Calculated properties

1. triclinic Mo2S5 (No. 1): r²SCAN volume 21.0 Å³/atom
2. orthorhombic MnZrSi2 (No. 71): r²SCAN volume 14.8 Å³/atom [expt.: volume = 14.72 Å³/atom (diffraction)]
3. tetragonal ordered Mn2Co4SiAs0.5P0.5 (No. 123): r²SCAN volume 11.1 Å³/atom
4. monoclinic FeNiCuKrS4 (No. 12): r²SCAN+rVV10 volume 19.8 Å³/atom
5. tetragonal Fe4LiN4 (No. 81): r²SCAN volume 10.3 Å³/atom
6. rhombohedral YSr3Sb3 (No. 161), spin polarization neglected: r²SCAN volume 33.6 Å³/atom
7. monoclinic BaGe2NbN5 (No. 4): r²SCAN volume 15.7 Å³/atom
8. tetragonal Cd2Mn4Ba3As4 (No. 139): r²SCAN volume 26.0 Å³/atom